{"formula": "intermetallic Hf₂PdPt₅", "sg": "I4/mmm, No. 139", "xc": "HSE06", "mean atomic volume [Å^3/atom]": 16.0}
{"formula": "hafnium titanium vanadium nitride HfTiVN₃", "sg": "P3m1, No. 156", "case": "-0.8% biaxial strain in the (0001) plane", "xc": "r²SCAN+SOC", "mean atomic volume [Å^3/atom]": 9.9}
{"formula": "Ta₃WCN₃", "sg": "Pm, No. 6", "xc": "r2SCAN", "mean atomic volume [Å^3/atom]": 10.7}
{"formula": "In₄Ga₂As₃Sb₃", "sg": "P3m1, No. 156", "case": "-0.5% uniaxial strain along [1-100]", "xc": "r2SCAN", "mean atomic volume [Å^3/atom]": 29.8}
{"formula": "KRb₃Cl₄F₄", "sg": "Amm2, No. 38", "xc": "HSE03", "mean atomic volume [Å^3/atom]": 25.1}
{"formula": "Sn5Si3", "sg": "Cm", "xc": "PBEsol", "mean atomic volume [Å^3/atom]": 28.8}
{"formula": "yttrium scandium indium nitride YScIn₂N₄", "sg": "P2/m, No. 10", "xc": "TM", "mean atomic volume [Å^3/atom]": 12.8}
{"formula": "yttrium lutetium vanadium oxide YLuV₂O₈", "sg": "I4̄, No. 82", "xc": "PBEsol", "mean atomic volume [Å^3/atom]": 11.4}
{"formula": "Li₃Ti₃Ir₃SnSi₂", "sg": "Imm2, No. 44", "case": "+0.75% biaxial strain in the (100) plane", "xc": "PBEsol", "mean atomic volume [Å^3/atom]": 13.9}
{"formula": "ReMoS₃Te", "sg": "P3m1, No. 156", "case": "at 6 GPa", "xc": "LDA", "mean atomic volume [Å^3/atom]": 16.7}
{"formula": "Pb₄SiGe₃", "sg": "R3m, No. 160", "xc": "r²SCAN+rVV10", "mean atomic volume [Å^3/atom]": 29.7}
{"formula": "chromium nitride Cr₄N", "sg": "Cmmm, No. 65", "xc": "MACE-MPA-0 (machine-learned potential)", "mean atomic volume [Å^3/atom]": 10.4}
{"formula": "scandium tungsten boride Sc₂WB₆", "sg": "P6/mmm, No. 191", "xc": "LDA", "mean atomic volume [Å^3/atom]": 8.9}
{"formula": "tin triphosphide (SnP₃)", "sg": "Pmm2, No. 25", "measured": "SnP3 (R-3m): volume 20.65 Å³/atom (diffraction)", "xc": "HSEsol", "mean atomic volume [Å^3/atom]": 18.5}
{"formula": "cesium silver gold selenide CsAgAu₂Se₂", "sg": "C2/m, No. 12", "xc": "r2SCAN", "mean atomic volume [Å^3/atom]": 32.2}
{"formula": "intermetallic YIrAl₂", "sg": "Cmcm, No. 63", "xc": "TM", "mean atomic volume [Å^3/atom]": 18.6}
{"formula": "barium silver arsenide Ba₄AgAs", "sg": "P2/m, No. 10", "xc": "vdW-DF2", "mean atomic volume [Å^3/atom]": 50.3}
{"formula": "intermetallic CaPt₃ZnAl", "sg": "P2/m, No. 10", "xc": "vdW-DF", "mean atomic volume [Å^3/atom]": 18.7}
{"formula": "Ge₂Sn₂S₃Se", "sg": "Pm, No. 6", "xc": "PET-OMat-S (machine-learned potential)", "remark": "doubtful: it relaxed to a cell whose proportions differ from the given one's by over 8%", "mean atomic volume [Å^3/atom]": 26.3}
{"formula": "Sc6AlGaN2", "sg": "Fm-3m", "xc": "PBEsol", "mean atomic volume [Å^3/atom]": 16.5}
{"formula": "intermetallic TiIrRuCu", "sg": "Pmmm, No. 47", "xc": "PET-OMAD-S (machine-learned potential)", "mean atomic volume [Å^3/atom]": 13.3}
{"formula": "Sn4Ge7Si", "sg": "P3m1", "case": "-1% biaxial strain in the (0001) plane", "xc": "BLYP", "mean atomic volume [Å^3/atom]": 29.2}
{"formula": "potassium sodium zinc oxide KNaZnO₂", "sg": "C2/c, No. 15", "measured": "KNaZnO2 (P21/c): volume 15.13 Å³/atom (diffraction)", "xc": "PBEsol", "mean atomic volume [Å^3/atom]": 14.9}
{"formula": "double perovskite strontium aluminum tantalate", "xc": "SG4", "mean atomic volume [Å^3/atom]": 11.8}
{"formula": "intermetallic Mg₅InZn", "sg": "P4/mmm, No. 123", "xc": "r2SCAN", "mean atomic volume [Å^3/atom]": 22.1}
{"formula": "CaBiS₂Br", "sg": "C2/m, No. 12", "case": "+1% biaxial strain in the (010) plane", "xc": "PBEsol", "mean atomic volume [Å^3/atom]": 26.8}
{"formula": "intermetallic Li₃Cu", "sg": "Fm3̄m, No. 225", "xc": "MACE-MPA-0 (machine-learned potential)", "mean atomic volume [Å^3/atom]": 15.4}
{"formula": "Be₂Zn₂STe₃", "sg": "Pmm2, No. 25", "xc": "HSE06", "mean atomic volume [Å^3/atom]": 23.2}
{"formula": "KSbO₂", "sg": "C2/c, No. 15", "xc": "PBEsol", "mean atomic volume [Å^3/atom]": 18.6}
{"formula": "NaLi₃Cl₂I₂", "sg": "C2, No. 5", "xc": "PBEsol", "mean atomic volume [Å^3/atom]": 27.5}
{"formula": "Na₃TaSeS₃", "sg": "Cm, No. 8", "xc": "PBEsol", "mean atomic volume [Å^3/atom]": 28.8}
{"formula": "Nb2Fe", "sg": "I4/mcm", "xc": "PBEsol", "mean atomic volume [Å^3/atom]": 15.2}